First-principles data

compound  symmetry  system  functional  remark  result  lab value
monoclinic CoPt₃ intermetallic  C2/m, No. 12  +1.2% biaxial strain in the (001) plane  HSE12s  -  mean atomic volume 15.0 Å³/atom  unstrained CoPt3 (Pm-3m): volume 14.06 Å³/atom (diffraction)
rhombohedral Li₂MgZnN₂ (lithium magnesium zinc nitride)  R3m, No. 160  -  rMS-RPBEl  -  ΔHf -0.34 eV atom⁻¹  -
orthorhombic MgZn₄SeTe₄  Imm2, No. 44  -  vdW-DF3-opt2  -  mean atomic volume 28.2 Å³/atom  -
3C-SiC  F4̄3m, No. 216  -  PBEsol+D3  -  mean atomic volume 10.4 Å³/atom  volume 10.35 Å³/atom (diffraction)
trigonal RbLiZnO₂ (rubidium lithium zinc oxide)  P3m1, No. 156  -  r²SCAN  -  mean atomic volume 13.5 Å³/atom  -
monoclinic Ti₂Ge₂O₇  C2/m, No. 12  -  MACE-MPA-0 (machine-learned potential)  doubtful: it relaxed to a cell whose proportions differ from the given one's by over 8%  ΔHf -2.32 eV atom⁻¹  -
tetragonal La₂Rh₄NiPtB₂  I4/mmm, No. 139  -  SevenNet-l3i5 (machine-learned potential)  -  ΔHf -0.68 eV atom⁻¹  -
Cu2InGaS4  I-42m  -  r2SCAN+SOC  -  mh* (harmonic average over directions) 0.396 m_0  -
monoclinic Si₃C₂  Cm, No. 8  -0.8% biaxial strain in the (001) plane  GGA-PBEsol  -  mean atomic volume 11.6 Å³/atom  -
CaIrSn  P4/nmm  -  GGA-PBEsol  -  mean atomic volume 22.5 Å³/atom  -
rhombohedral ZrTi₃Fe₂Al₆ intermetallic  R3m, No. 160  -  EAM (force field)  doubtful: it relaxed to a cell whose proportions differ from the given one's by over 8%  mean atomic volume 16.2 Å³/atom  -
rhombohedral Ba₂OsBiO₆ (barium osmium bismuth oxide)  R3̄, No. 148  at 1.5 GPa  GGA-PBEsol  not the ground state; without LO-TO splitting  highest phonon wavenumber at q = 0 (without LO–TO splitting) 726 cm^-1  -